{"formula": "In2GaAlAs4", "sg": "Pmm2", "xc": "DFT-PBE", "lattice constant a [Å]": 4.210, "lattice constant b [Å]": 8.420, "lattice constant c [Å]": 5.964, "density [g/cm³]": 4.917, "mean distance to the nearest neighbour [Å]": 2.545, "shortest distance from Ga to its first shell of neighbours [Å]": 2.522}
{"formula": "cubic Rb2TlCrF6", "sg": "Fm-3m", "xc": "PBE+U", "lattice constant a [Å]": 9.208}
{"formula": "monoclinic HfTiO4", "sg": "Pc", "case": "+1.2% uniaxial strain along [010]", "xc": "DFT-PBE", "lattice constant a [Å]": 4.962, "lattice constant b [Å]": 5.044, "lattice constant c [Å]": 5.344, "density [g/cm³]": 7.263, "mean distance to the nearest neighbour [Å]": 1.926, "shortest distance from O to its first shell of neighbours [Å]": 1.846, "observed": "unstrained HfTiO4 (Pbcn): density = 7.21 g/cm³"}
{"formula": "orthorhombic TaTi2VSi4", "sg": "Pmm2", "case": "at 12 GPa", "xc": "DFT-PBEsol", "lattice constant a [Å]": 3.412, "lattice constant b [Å]": 7.432, "lattice constant c [Å]": 4.195, "density [g/cm³]": 6.869, "mean distance to the nearest neighbour [Å]": 2.513, "shortest distance from Si to its first shell of neighbours [Å]": 2.500}
{"formula": "orthorhombic SrPbAsI", "sg": "Pmm2", "xc": "PBE+D3(BJ)", "lattice constant a [Å]": 4.343, "lattice constant b [Å]": 5.021, "lattice constant c [Å]": 8.312, "density [g/cm³]": 4.550, "mean distance to the nearest neighbour [Å]": 2.942}
{"formula": "RhCuAl4", "sg": "P4/mmm", "case": "at 6 GPa", "xc": "DFT-PBEsol", "lattice constant a [Å]": 4.155, "lattice constant c [Å]": 5.409, "density [g/cm³]": 4.880, "mean distance to the nearest neighbour [Å]": 2.477, "shortest distance from Al to its first shell of neighbours [Å]": 2.476, "longest distance from Al to its first shell of neighbours [Å]": 2.938}
{"formula": "Hf2Ta2TiSe10", "sg": "P3m1", "case": "+0.5% biaxial strain in the (0001) plane", "xc": "PBE+D3(BJ)", "lattice constant a [Å]": 3.576, "lattice constant c [Å]": 30.18, "density [g/cm³]": 7.735, "mean distance to the nearest neighbour [Å]": 2.616, "shortest distance from Ta to its first shell of neighbours [Å]": 2.618, "longest distance from Ta to its first shell of neighbours [Å]": 2.620}
{"formula": "tetragonal Ti4NiBi2", "sg": "I4/mcm", "xc": "DFT-PBE", "lattice constant a [Å]": 10.67, "lattice constant c [Å]": 4.801, "observed": "a = 10.554 Å (X-ray diffraction)"}
{"formula": "Ge2As2Te5", "sg": "P-3m1", "case": "+1% biaxial strain in the (0001) plane", "xc": "rev-vdW-DF2", "lattice constant a [Å]": 4.191, "lattice constant c [Å]": 16.50, "density [g/cm³]": 6.176, "mean distance to the nearest neighbour [Å]": 2.928, "shortest distance from Ge to its first shell of neighbours [Å]": 2.969, "longest distance from Ge to its first shell of neighbours [Å]": 2.995, "observed": "unstrained Ge2As2Te5 (trigonal, P-3m1): a = 4.084, c = 17.01 Å, density = 6.3 g/cm³ (X-ray density)"}
{"formula": "RuCuAl4", "sg": "I422", "case": "+1% uniaxial strain along [110]", "xc": "DFT-PBE", "lattice constant a [Å]": 6.019, "lattice constant c [Å]": 5.161, "density [g/cm³]": 4.842, "mean distance to the nearest neighbour [Å]": 2.572, "shortest distance from Cu to its first shell of neighbours [Å]": 2.566, "longest distance from Cu to its first shell of neighbours [Å]": 2.583}
{"formula": "trigonal NbMo3C2N2", "sg": "P3m1", "case": "+0.8% uniaxial strain along [11-20]", "xc": "DFT-PBEsol", "lattice constant a [Å]": 2.891, "lattice constant c [Å]": 11.34, "density [g/cm³]": 8.708, "mean distance to the nearest neighbour [Å]": 2.169, "shortest distance from C to its first shell of neighbours [Å]": 2.146, "longest distance from C to its first shell of neighbours [Å]": 2.238}
{"formula": "DyMn4Cu5Pb2", "sg": "P4/mbm", "xc": "DFT-PBE", "lattice constant a [Å]": 8.684, "lattice constant c [Å]": 5.226}
{"formula": "Cu5Ni2Pt", "sg": "Pm", "case": "at 6 GPa", "xc": "DFT-PBEsol", "lattice constant a [Å]": 4.338, "lattice constant b [Å]": 4.132, "lattice constant c [Å]": 5.041, "density [g/cm³]": 11.58, "mean distance to the nearest neighbour [Å]": 2.458, "mean distance from the Cu site to its 12 nearest neighbours [Å]": 2.520}
{"formula": "rhombohedral LiInTe2", "sg": "R3m", "xc": "DFT-PBE", "lattice constant a [Å]": 4.580, "lattice constant c [Å]": 22.34, "density [g/cm³]": 4.627, "mean distance to the nearest neighbour [Å]": 2.758, "observed": "LiInTe2 (tetragonal, I-42d): density = 4.87 g/cm³"}
{"formula": "monoclinic MgPb4Se3Te2", "sg": "Cm", "xc": "DFT-PBE", "lattice constant a [Å]": 13.89, "lattice constant b [Å]": 6.338, "lattice constant c [Å]": 9.832, "density [g/cm³]": 7.289, "mean distance to the nearest neighbour [Å]": 2.933, "β of the conventional cell [°]": 134.9}
{"formula": "rhombohedral CoZnTe2", "sg": "R3m", "case": "-1.5% uniaxial strain along [1-100]", "xc": "DFT-PBEsol", "lattice constant a [Å]": 4.099, "lattice constant c [Å]": 20.32, "density [g/cm³]": 6.325, "mean distance to the nearest neighbour [Å]": 2.497, "shortest distance from Te to its first shell of neighbours [Å]": 2.466, "longest distance from Te to its first shell of neighbours [Å]": 2.628}
{"formula": "trigonal BaZn2V2O8", "sg": "P-3m1", "xc": "PBE+U", "lattice constant a [Å]": 5.740, "lattice constant c [Å]": 8.275}
{"formula": "tetragonal Ta4BC", "sg": "I422", "xc": "DFT-r2SCAN", "lattice constant a [Å]": 5.669, "lattice constant c [Å]": 4.940, "density [g/cm³]": 15.62, "mean distance to the nearest neighbour [Å]": 2.441, "shortest distance from C to its first shell of neighbours [Å]": 2.441, "longest distance from C to its first shell of neighbours [Å]": 2.470}
{"formula": "rhombohedral PbCdSe2", "sg": "R-3m", "xc": "DFT-r2SCAN", "lattice constant a [Å]": 4.185, "lattice constant c [Å]": 41.19, "density [g/cm³]": 7.614, "mean distance to the nearest neighbour [Å]": 2.937, "shortest distance from Se to its first shell of neighbours [Å]": 2.864, "longest distance from Se to its first shell of neighbours [Å]": 3.062}
{"formula": "tetragonal LaAgSb2", "sg": "P4/nmm", "xc": "DFT-PBEsol", "lattice constant a [Å]": 4.374, "lattice constant c [Å]": 10.68, "density [g/cm³]": 7.971, "mean distance to the nearest neighbour [Å]": 3.003, "observed": "a = 4.39, c = 10.84 Å (tetragonal high-temperature phase)"}
{"formula": "rhombohedral Mo2Si5C7", "sg": "R3m", "xc": "DFT-PBEsol", "lattice constant a [Å]": 3.092, "lattice constant c [Å]": 55.65, "density [g/cm³]": 4.504, "mean distance to the nearest neighbour [Å]": 1.909, "shortest distance from Si to its first shell of neighbours [Å]": 1.886, "longest distance from Si to its first shell of neighbours [Å]": 1.913}
{"formula": "tetragonal KLaSn2O6", "sg": "P4/mmm", "case": "+1.5% uniaxial strain along [001]", "xc": "DFT-PBEsol", "lattice constant a [Å]": 4.033, "lattice constant c [Å]": 8.299, "density [g/cm³]": 6.292, "mean distance to the nearest neighbour [Å]": 2.194, "shortest distance from La to its first shell of neighbours [Å]": 2.694, "longest distance from La to its first shell of neighbours [Å]": 2.852}
{"formula": "rhombohedral IrCo", "sg": "R-3m", "case": "-2.4% uniaxial strain along [0001]", "xc": "DFT-PBEsol", "lattice constant a [Å]": 2.645, "lattice constant c [Å]": 12.16, "density [g/cm³]": 16.98, "mean distance to the nearest neighbour [Å]": 2.537, "shortest distance from Ir to its first shell of neighbours [Å]": 2.537, "longest distance from Ir to its first shell of neighbours [Å]": 2.645}
{"formula": "trigonal SnSi5C6", "sg": "P3m1", "case": "+1.2% biaxial strain in the (0001) plane", "xc": "DFT-PBE", "lattice constant a [Å]": 3.215, "lattice constant c [Å]": 15.63, "density [g/cm³]": 3.930, "mean distance to the nearest neighbour [Å]": 1.912, "shortest distance from C to its first shell of neighbours [Å]": 1.853, "longest distance from C to its first shell of neighbours [Å]": 2.070}
{"formula": "Cr5P4I4", "sg": "P3m1", "case": "+1% biaxial strain in the (0001) plane", "xc": "DFT-PBEsol", "lattice constant a [Å]": 7.355, "lattice constant c [Å]": 5.822, "density [g/cm³]": 5.428, "mean distance to the nearest neighbour [Å]": 2.456, "shortest distance from Cr to its first shell of neighbours [Å]": 2.317, "longest distance from Cr to its first shell of neighbours [Å]": 2.753}
{"formula": "rhombohedral CdMnSSe", "sg": "R3m", "case": "-1% biaxial strain in the (0001) plane", "xc": "DFT-PBEsol", "lattice constant a [Å]": 3.739, "lattice constant c [Å]": 18.90, "density [g/cm³]": 6.058, "mean distance to the nearest neighbour [Å]": 2.617, "shortest distance from S to its first shell of neighbours [Å]": 2.553, "longest distance from S to its first shell of neighbours [Å]": 2.712}
{"formula": "Ga2AlAs2Sb", "sg": "Cm", "xc": "DFT-PBE", "lattice constant a [Å]": 13.83, "lattice constant b [Å]": 4.174, "lattice constant c [Å]": 5.899, "density [g/cm³]": 4.719, "mean distance to the nearest neighbour [Å]": 2.518, "β of the conventional cell [°]": 115.1}
{"formula": "orthorhombic VSe", "sg": "Cmcm", "xc": "DFT-PBEsol", "lattice constant a [Å]": 3.785, "lattice constant b [Å]": 5.972, "lattice constant c [Å]": 5.942, "density [g/cm³]": 6.424, "mean distance to the nearest neighbour [Å]": 2.556}
{"formula": "tetragonal Ta3NbO10", "sg": "P4mm", "xc": "DFT-PBE", "lattice constant a [Å]": 5.286, "lattice constant c [Å]": 9.632, "density [g/cm³]": 4.910, "mean distance to the nearest neighbour [Å]": 1.919}
{"formula": "trigonal HfSSe", "sg": "P3m1", "xc": "PBE+D3(BJ)", "lattice constant a [Å]": 3.655, "lattice constant c [Å]": 5.926, "density [g/cm³]": 7.011, "mean distance to the nearest neighbour [Å]": 2.579, "shortest distance from Hf to its first shell of neighbours [Å]": 2.534, "longest distance from Hf to its first shell of neighbours [Å]": 2.668}
{"formula": "cassiterite (SnO2)", "case": "at 8 GPa", "xc": "DFT-PBEsol", "lattice constant a [Å]": 4.698, "lattice constant c [Å]": 3.195, "density [g/cm³]": 7.100, "mean distance to the nearest neighbour [Å]": 2.031, "shortest distance from Sn to its first shell of neighbours [Å]": 2.031, "longest distance from Sn to its first shell of neighbours [Å]": 2.054, "observed": "SnO2 (cassiterite, P42/mnm) at ambient pressure: density = 7 g/cm³ (synthetic); SnO2 (rutile, P42/mnm) at ambient pressure: a = 4.734, c = 3.185 Å"}
{"formula": "monoclinic Ag5NiSn2", "sg": "Pm", "case": "+1% biaxial strain in the (100) plane", "xc": "DFT-PBEsol", "lattice constant a [Å]": 4.923, "lattice constant b [Å]": 4.693, "lattice constant c [Å]": 5.980, "density [g/cm³]": 10.04, "mean distance to the nearest neighbour [Å]": 2.806, "shortest distance from Sn to its first shell of neighbours [Å]": 2.745}